formula, space group, case, method, remark, result, experimental value
rhombohedral CaSrNF, "R3m, #160", -0.5% biaxial strain in the (0001) plane, DFT (PBEsol), -, wavenumber of the lowest-lying optical phonon at the Brillouin zone centre (negative if imaginary) 125.6 cm-1; average electronic part of the relative permittivity 4.631; mean long-wavelength refractive index 2.152, -
WC-type niobium mononitride, -, -, SevenNet-0 (machine-learned potential), -, average volume per atom 11.1 A^3/atom, volume 10.44 Å³/atom (diffraction)
monoclinic WMo3N4, "C2/m, #12", -, DFT (PBE), -, bulk modulus 356 GPa, -
Mg10InPb, P-62m, -, DFT (PBEsol), -, calculated density 3.417 g cm⁻³; mean NN distance 3.144 angstrom; a-axis lattice constant 5.557 angstrom; c-axis length 10.27 angstrom; avg. NN distance at the In site (12 neighbors) 3.175 angstrom, -
trigonal ZrNb4VN6, "P3m1, #156", at 8 GPa, DFT (PBEsol), -, average volume per atom 10.1 A^3/atom, -
monoclinic In2ScAlN4, "Cm, #8", -2% uniaxial strain along [100], r2SCAN meta-GGA, -, orientationally averaged effective hole mass (harmonic average) 1.227 m0; strain energy per atom 3.247 meV per atom; axial stress under uniaxial loading (tensile positive) -3.593 GPa, -
GeSSe, -, "2D sheet, +2% biaxial strain in its plane", PBE+D3(BJ)-ATM+SOC, doubtful, VBM depth below vacuum 6.12 eV, -
trigonal Pb2Si3C3Sn2, "P3m1, #156", -, DFT-LDA, -, N(E) within ~0.2 eV of E_F 0.368 states/eV per atom, -
hexagonal gallium bismuthide, "P63/mmc, #194", -, DFT-LDA, -, N(E) within ~0.2 eV of E_F 0.564 states/eV per atom; energy relative to the CsCl-type phase -5.49 meV per atom, -
CoPtNi, Imm2, "+2% biaxial strain in the (001) plane, other dimensions held", DFT (PBEsol), -, magnetic moment 0.97 μB/atom, -
tetragonal VMnZn6, "P4/mmm, #123", -, MACE-MPA-0 (machine-learned potential), -, wavenumber of the lowest-lying optical phonon at the Brillouin zone centre (negative if imaginary) 109.6 cm-1, -
tetragonal BaFe2PAs, "I4mm, #107", +1.2% uniaxial strain along [110], PET-OMat-S (machine-learned potential), -, average volume per atom 19.3 A^3/atom, -
Pb2ZrSnO6, I4/m, -, SevenNet-0 (machine-learned potential), -, wavenumber of the lowest-lying optical phonon at the Brillouin zone centre (negative if imaginary) -84.03 cm-1, -
rhombohedral Ru4SiGe3, "R3, #146", -, SevenNet-l3i5 (machine-learned potential), -, bulk modulus 143 GPa, -
orthorhombic Rb2Ca2Cl5Br, "Cmmm, #65", -, DFT (PBEsol), -, bulk modulus 25 GPa, -
rhombohedral Zn5S4Se, "R3m, #160", -, MACE-MPA-0 (machine-learned potential), -, stiffness matrix element C44 25.99 GPa; ν (Hill average) 0.305; polycrystalline longitudinal sound velocity 5.028 km s⁻¹; isotropic aggregate V_S 2.662 km s⁻¹; Debye temperature (elastic) 321.7 K, -